Simulation summary

Within mBJ, cooperite (platinum(II) sulfide) is found to have a computed direct band gap of 0.889 eV. Experimentally, PtS (P42/mmc) has an optical gap of 0.8 eV (300 K, direct).
CsBr₂F in P4/mmm, #123 (+1% biaxial strain in the (001) plane) was studied in HSE06@PBE, where its computed direct band gap equals 3.179 eV.
Within DFT (PBE), cubic BaF2 in Fm-3m is found to have a computed direct band gap of 7.009 eV. Experiment gives it a smallest direct gap of 11.0 eV (fluorite, single crystal, Γ15-Γ1 interband transition, above exciton peak, reflection spectra).
AlAs (aluminum arsenide) (on the lattice of GaAs) was studied in RPBE+D3, where its computed direct band gap equals 1.859 eV. Experiment gives unstrained AlAs (zinc blende, F-43m) a smallest direct gap of 3.03 eV (300 K).
MgO in Fm-3m was studied in PBEsol+D3(BJ), where its computed direct band gap equals 4.922 eV. Measurements on it find a band gap of 7.8 eV (direct).
Within GW (G0W0@PBE), zinc-blende GaP in F-43m (-1.5% biaxial strain in the (001) plane) is found to have a computed direct band gap of 2.880 eV. As measured, unstrained GaP (F-43m) has a smallest direct gap of 2.88 eV.
Within DFT (PBE), rock-salt magnesium selenide in Fm3̄m, #225 is found to have a computed direct band gap of 2.428 eV. Experiment gives MgSe (zinc blende, F-43m) a band gap of 4.05 eV (300 K).
MgGeN₂ (magnesium germanium nitride) in P3m1, #156 (-0.75% biaxial strain in the (0001) plane) was studied in r²SCAN+D3(BJ), where its computed direct band gap equals 0.718 eV. In experiments on MgGeN2 (Pna21), the band gap is 4.28 eV (film, optical transmittance).
SnCdZnTe3 in P3m1 was studied in PBEsol+D3(BJ), where its computed direct band gap equals 1.129 eV.
antifluorite lithium selenide (-1% biaxial strain in the (111) plane) was studied in GW (G0W0@PBE), where its computed direct band gap equals 5.135 eV.
Within GW (G0W0@PBE), rock-salt potassium fluoride is found to have a computed direct band gap of 9.807 eV. Experiment gives KF (Fm-3m) a band gap of 10.9 eV.
Within GW (G0W0@PBEsol), alpha-lithium oxide (-2% biaxial strain in the (001) plane) is found to have a computed direct band gap of 8.212 eV.
Within optB86b-vdW, InGaN₂ in R3̄m, #166 (on the lattice of ScGaN2) is found to have a computed direct band gap of 0.841 eV. As measured, In0.5Ga0.5N (alloy, wurtzite, P63mc) has a band gap of 1.75 eV (film, 295 K, optical absorption).
Within DFT-LDA, HfNiSi in F4̄3m, #216 is found to have a computed direct band gap of 1.052 eV.
YAlN₂ in P3m1, #156 was studied in GW (G0W0@PBE), where its computed direct band gap equals 3.396 eV.
hexagonal cadmium sulfide was studied in DFT (PBEsol), where its computed direct band gap equals 1.086 eV. When it is measured, the band gap is 2.42 eV (bulk).
Within GW (G0W0@PBE), rhombohedral barium titanate (-3% uniaxial strain along [0001]) is found to have a computed direct band gap of 3.599 eV. Experimentally, unstrained BaTiO3 (P4mm) has a smallest direct gap of 3.05 eV (298 K, optical absorption).
Within PBE+D3, MgHgS2 in P-4m2 (+1% biaxial strain in the (001) plane) is found to have a computed direct band gap of 1.349 eV.
Within r2SCAN meta-GGA, brucite MgH2O2 in P-3m1 (+3.6% shear strain between [11-20] and [1-100]) is found to have a computed direct band gap of 5.241 eV.
NaCl-type strontium telluride was studied in PBE0@PBE, where its computed direct band gap equals 3.940 eV. When it is measured, the smallest direct gap is 3.6 eV (optical spectroscopy).
Within PBE0, Pb2CdS2Se in P-3m1 is found to have a computed direct band gap of 1.899 eV.
cubic boron nitride (at 6 GPa) was studied in HSE06 hybrid DFT, where its computed direct band gap equals 10.62 eV. When BN (hexagonal layered, P63/mmc) is measured, the smallest direct gap is 6.36 eV (film, 300 K, photocurrent excitation spectroscopy).
Within HSE06@PBE, scheelite strontium tungstate in I4₁/a, #88 is found to have a computed direct band gap of 6.213 eV.
Within HSE06 hybrid DFT, InAlP₂ in P3m1, #156 is found to have a computed direct band gap of 2.412 eV. Experiment gives In0.5Al0.5P (zincblende random alloy, F-43m) a smallest direct gap of 2.6 eV (film, low-temperature optical absorption).